First-principles data

| crystal | symmetry | case | method | remark | result | observed |
|---|---|---|---|---|---|---|
| Na₂MnCoAs₂ | P4̄m2, no. 115 | -0.8% biaxial strain parallel to (110) | PBEsol | doubtful | theoretical band gap 0.0 eV | - |
| Ba4Zn2AsPBi2 | Cm | -1.5% biaxial strain in the (001) plane | PBE | - | theoretical direct band gap 0.394 eV | - |
| ScGaO₃ | R32, no. 155 | - | PBEsol | - | CBM effective mass 0.44 mₑ | - |
| NbZr₃O₈ | P4̄m2, no. 115 | -1% biaxial strain parallel to (001) | PBEsol | - | unit-cell parameter a 3.537 Å; c-axis length 10.29 Å; crystallographic density D_x 6.381 g/cm^3; average nearest-neighbour interatomic distance 2.057 Å; shortest O–neighbor distance in the first coordination shell 2.034 Å; largest O–ligand distance in the first coordination shell 2.606 Å | - |
| PdNiSi₂ | Pmn2₁, no. 31 | -4.5% axial strain in the [010] direction | PBE | - | DOS near E_F (about ±0.2 eV) 0.278 states/eV per atom; uniaxial tensile stress (negative in compression) -8.241 GPa | - |
| W₃Nb₃PtAg | Pmmm, no. 47 | - | LDA | - | E_form 0.1 eV per atom | - |
| RuNiAl₂ | P4/mmm, no. 123 | - | LDA | - | unit-cell parameter a 2.948 Å; c-axis length 5.624 Å; crystallographic density D_x 7.260 g/cm^3; average nearest-neighbour interatomic distance 2.511 Å; shortest Ni–neighbor distance in the first coordination shell 2.508 Å; largest Ni–ligand distance in the first coordination shell 2.948 Å | - |
| Ni₃Sn₄ | C2/m, no. 12 | - | PBEsol | - | DOS near E_F (about ±0.2 eV) 0.407 states/eV per atom | - |
| Pb₂CoAs₂O₈ | C2/m, no. 12 | - | PBE+U | - | unit-cell parameter a 12.03 Å; b 5.404 Å; c-axis length 6.998 Å; interaxial angle β in the conventional cell 107.1 deg | - |
| Cu7Ni | Fm-3m | - | rSCAN | - | DOS near E_F (about ±0.2 eV) 0.298 states/eV per atom | - |
| Sc₃AlGaN₅ | Cm, no. 8 | - | PET-OMat-S (machine-learned potential) | - | E_form -1.4 eV per atom | - |
| CsKO | F-43m | - | r²SCAN | - | theoretical band gap 2.4 eV | - |
| YScInN3 | P3m1 | - | TPSS | doubtful | directional harmonic mean hole mass ⟨1/m_h*⟩⁻¹ 0.426 mₑ | - |
| A7 Sb | - | under 4 GPa | MACE-MPA-0 (machine-learned potential) | without LO-TO splitting | ω_max(Γ) 118 cm⁻¹ | Sb (A7 (Sb-I), R-3m) at ambient pressure: highest zone-centre phonon 149.8 cm⁻¹ (300 K, Raman spectroscopy) |
| GaN | - | +1% biaxial strain parallel to (0001) | r²SCAN | - | energy relative to the unstrained structure 3.120 meV/atom; ⟨σ_∥⟩ (tension positive) 4.329 GPa | - |
| Hf₂VPtSi₄ | Pm, no. 6 | - | LDA | - | DOS near E_F (about ±0.2 eV) 0.586 states/eV per atom | - |
| Sn₉C | Cm, no. 8 | - | PET-OMAD-S (machine-learned potential) | - | V/N 30 Å^3/atom | - |
| 24R-SiC | - | - | PET-MAD-S 1.6+D3(BJ) (machine-learned potential) | - | V/N 10 Å^3/atom | volume 10.37 Å³/atom (24-layer polytype, diffraction) |
| In₆PAs₅ | P3m1, no. 156 | +2.4% biaxial strain parallel to (0001) | GFN1-xTB (tight binding) | - | V/N 29 Å^3/atom | - |
| InAlSb₂ | P4̄m2, no. 115 | - | PBE | - | directional harmonic mean hole mass ⟨1/m_h*⟩⁻¹ 0.085 mₑ | - |
| In₃BN₄ | P3m1, no. 156 | - | LAK | - | theoretical band gap 0.5 eV | - |
| Ta₂NbC₂Si | I4mm, no. 107 | - | MACE-MPA-0 (machine-learned potential) | - | C44 58.26 GPa; Poisson's ratio ν_H in the Hill approximation 0.320; isotropic aggregate V_P 5.684 km s⁻¹; transverse acoustic velocity v_T in polycrystalline form 2.924 km s⁻¹; Debye temperature from elastic constants 404.6 K | - |
| HfSiN2O | Cc | - | PBE | doubtful | directional harmonic mean hole mass ⟨1/m_h*⟩⁻¹ 1.862 mₑ | - |
| Pb₄S₃Se | Imma, no. 74 | - | PBEsol | - | E_form -0.6 eV per atom | - |
| W2Mo2SeTe7 | Pm | - | HSE06@PBE | - | theoretical direct band gap 1.298 eV | - |
| body-centered cubic Ti | - | - | LDA | - | V/N 16 Å^3/atom | volume 17.68 Å³/atom (298 K, diffraction) |
| In2GaAs3 | Cc | - | PBE | - | mean distance d_avg of the 4 nearest atoms from the As site 2.618 Å | - |
| PbSiS₄ | I4̄, no. 82 | - | GLLB-SC | - | directional harmonic mean hole mass ⟨1/m_h*⟩⁻¹ 0.724 mₑ | - |
| MnNiTi₂O₆ | R3, no. 146 | shear strain of +3.38% between the [112̄0] and [0001] directions | PBEsol+U | - | net magnetic moment μ 0.3 Bohr magnetons per atom | - |
| CaZnO₂ | P3m1, no. 156 | under 0.5 GPa | PBE | - | bulk modulus B 92 GPa | - |
| δ-WN | P6̄m2, no. 187 | - | PBEsol | - | DOS near E_F (about ±0.2 eV) 0.491 states/eV per atom; avg. Fermi velocity v_F 7.323 10⁵ m/s; energy difference ΔE with respect to the wurtzite phase -61.01 meV/atom | - |
| Li₆S₂HI | C2, no. 5 | -3% biaxial strain parallel to (001) | PBEsol | - | largest H–ligand distance in the first coordination shell 1.821 Å; lattice strain perpendicular to the (001) planes 3.359 % | - |